DFT results

At the Boltzmann equation in r²SCAN level, Cu2Ga2SeS3 (space group C2) shows a share of the lattice thermal conductivity that is tunnelling between modes at 300 K by the Boltzmann equation in r2SCAN of 1.41 %, a ratio of the best direction's lattice thermal conductivity to the worst's at 300 K by the Boltzmann equation in r2SCAN of 1.18, a lattice thermal conductivity in its worst direction at 300 K by the Boltzmann equation in r2SCAN of 8.33 W/(m K), a mean width of the phonons, as a share of their frequency, at 300 K by the Boltzmann equation in r2SCAN of 2.53 % and a mean lattice thermal conductivity in r2SCAN at 300 K of 9.1 W/(m K). At the DFT-HSE06 level, In2AlN3 (space group Cmc21) shows a magnetic moment of 0.0 μB per atom. At the perturbation theory (r²SCAN) level, CuHg2AlTe4 (space group I-4) (temperature: 600, bands: hse06, carriers: electrons, doping: 19) shows an electronic permittivity, as AMSET was given it of 11.4. According to DFT-r2SCAN, Fe13Sn2 (space group P-1) has a volume of 13 Å³ per atom. According to DFT-r2SCAN, La$_4$OsSi (space group C2/c, No. 15) has a shear modulus of 19 GPa and a Young's modulus of 49 GPa. At the Boltzmann equation in PET-MAD, on a structure that the potential relaxed and DFT didn't level, ordered Cd$_{0.25}$Zn$_{0.75}$Se (space group I$\bar{4}$2m, No. 121) (temperature: 300) shows a mean lattice thermal conductivity at 300 K by the Boltzmann equation in a learned potential of 8.51 W/(m K), a lattice thermal conductivity in its best direction at 300 K by the Boltzmann equation in a learned potential of 8.79 W/(m K), a lattice thermal conductivity in its worst direction at 300 K by the Boltzmann equation in a learned potential of 7.95 W/(m K), a ratio of the best direction's lattice thermal conductivity to the worst's at 300 K by the Boltzmann equation in a learned potential of 1.11, a mean lattice thermal conductivity with one isotope of each element at 300 K by the Boltzmann equation in a learned potential of 8.77 W/(m K) and a mean width of the phonons, as a share of their frequency, at 300 K by the Boltzmann equation in a learned potential of 1.23 %. At the DFT-r2SCAN level, ThAl$_4$C$_4$ (space group I4/m, No. 87) shows a shear modulus of 113 GPa and a Young's modulus of 279 GPa. According to HSE06 with independent particles, double perovskite Cs2NaMoCl6 (space group Fm-3m) has a Abbe number on HSE06's bands of 35.0, an electronic permittivity by independent particles on HSE06's bands of 2.99 and an absorption coefficient at 193 nm on HSE06's bands of 42.69 per μm. According to DFT-r2SCAN, Y$_{12}$Cu$_5$In (space group Immm, No. 71) has a volume of 26 Å³ per atom. According to DFT-r2SCAN, Pb$_2$Ti$_3$O$_8$ (space group C2/m, No. 12) has a bulk modulus of 76 GPa. According to perturbation theory (r²SCAN+U), Ca$_2$W$_3$O$_8$ (space group Cm, No. 8) has an electronic permittivity, as AMSET was given it of 5.6. At the r²SCAN, with a core hole level, Na$_2$Zn$_{16}$Al (space group R3m, No. 160) shows a mean Al 2p3/2 binding energy with a core hole of 72.67 eV and a range of the Al 2p3/2 binding energies over the sites of 0.00 eV. According to r²SCAN+rVV10, La3PbN (space group Pm-3m) has a formation energy of -1.1 eV per atom. According to phonons at Γ and the response to a field (r²SCAN+rVV10), SrBi$_2$Te$_4$ (space group R$\bar{3}$m, No. 166) (temperature: 600, bands: hse06, carriers: electrons, doping: 19) has a static permittivity, as AMSET was given it of 35.9 and a polar phonon's effective energy of 15 meV. At the r²SCAN+rVV10 level, orthorhombic bismuth tantalate shows a bulk modulus of 110 GPa. Measurements on Cd0.5Zn0.5Te (alloy, F-43m) find a thermal conductivity of 2.473 W/(m K) (295 K, photopyroelectric diffusivity and effusivity). At the r²SCAN+rVV10 level, ordered Cd$_{0.5}$Zn$_{0.5}$Te (space group I$\bar{4}$2d, No. 122) shows a lattice thermal conductivity along a at 300 K by the Boltzmann equation in r2SCAN of 5.53 W/(m K), a lattice thermal conductivity along b at 300 K by the Boltzmann equation in r2SCAN of 5.53 W/(m K), a lattice thermal conductivity along c at 300 K by the Boltzmann equation in r2SCAN of 5.08 W/(m K), a free path beyond which half of the heat is carried at 300 K by the Boltzmann equation in r2SCAN of 168.4 nm, a mean lattice thermal conductivity with one isotope of each element at 300 K by the Boltzmann equation in r2SCAN of 5.45 W/(m K) and a share of the heat-carrying phonons' scattering that is by four-phonon collisions at 300 K by the Boltzmann equation in r2SCAN of 21.0 %. At the DFT-r2SCAN level, a (102) slab of tetragonal SmNi2As2 (space group I4/mmm, #139) (NM calculation) shows a work function of 4.3 eV. According to DFT-HSE06, β-zinc tetraborate has a calculated band gap of 7.7 eV. At the DFT-r2SCAN level, Nb$_3$Zn$_3$N (space group Fd$\bar{3}$m, No. 227) shows a lowest plasma frequency of any direction of 2.16 eV, a highest plasma frequency of any direction of 2.16 eV, a plasma frequency along a of 2.16 eV, a plasma frequency along b of 2.16 eV, a plasma frequency along c of 2.16 eV and a root-mean-square Fermi velocity of 1.95 10⁵ m/s. At the r²SCAN+rVV10 level, Bi$_3$PS$_2$ (space group C2/c, No. 15) shows a width of the hyperbolic range of photon energy of 0.00 eV, a chroma C* of 7, a lightness L* of 81.3, a redness a* of -2, a yellowness b* of -7 and a least plasma energy over polarisations of 4.34 eV. At the DFT-HSE06 level, ilmenite-type sodium bismuthate shows a formation energy of -1.1 eV per atom. According to DFT-r2SCAN, CaIn7 (space group Fm-3m) has a magnetic moment of 0.0 μB per atom. Experiment gives GaS (P63/mmc) a density of 3.86 g/cm³ (298 K). According to optB86b-vdW, β-gallium(II) sulfide has a density of 3.86 g/cm³ and an energy above competing phases of -89 meV/atom. At the DFT-r2SCAN level, a (0 1 0) slab of Th$_5$GeAs$_4$ (space group Immm, No. 71) shows a work function of 3.0 eV.